Simulation summary

When RbO4I (I41/a) at ambient pressure is measured, the volume is 19.04 Å³/atom (diffraction). RbO4I (F-43m, cubic) (under an applied pressure of 6 GPa) was studied in MACE-MPA-0 (machine-learned potential), where its volume equals 20.1 Å³/atom.
Within PBE, α-Si3N4 (P31c, trigonal) (uniaxial strain ∥ [11-20]: +2.4%, transverse dimensions constant) (remark: doubtful) is found to have a hole mass (harmonic mean over directions) of 1.395 m_e and an energy relative to the unstrained cell of 6.661 meV/atom.
C14 Laves phase TiFe2 (P63/mmc) (-1% biaxial strain in the (11-20) plane) was studied in PBEsol, where its net magnetic moment equals 0.36 μB/atom.
Within PBE, Pt3CoSi4 (P21/m) (+3% biaxial strain in the (010) plane) is found to have a density of states within about 0.4 eV of the Fermi level of 0.279 states/eV per atom.
Within PBEsol, the hafnium titanium chromium carbide Hf2Ti2CrC5 (R-3m, rhombohedral) ((0001) in-plane biaxial strain of +1%) (remark: doubtful) is found to have a density of states within about 0.2 eV of the Fermi level of 0.283 states/eV per atom.
the sodium zirconium indium carbide Na3Zr3In2C2 (P-4m2, tetragonal) was studied in revTPSS, where its density of states within about 0.2 eV of the Fermi level equals 0.568 states/eV per atom.
the gadolinium scandium oxide GdScO3 (Pnma, orthorhombic) (uniaxial strain ∥ [010]: +1.6%, transverse dimensions constant) was studied in PBEsol, where its net magnetic moment equals 1.40 μB/atom.
In experiments on unstrained ZnGeN2 (Pna21), the highest zone-centre phonon is 785.9 cm⁻¹ (single crystal, polarized micro-Raman). ZnGeN2 (R3m, rhombohedral) (applied [11-20]–[1-100] shear of +0.75%) was studied in revPBE+D3(BJ) (remark: without LO-TO splitting), where its highest zone-center phonon frequency equals 754 cm-1.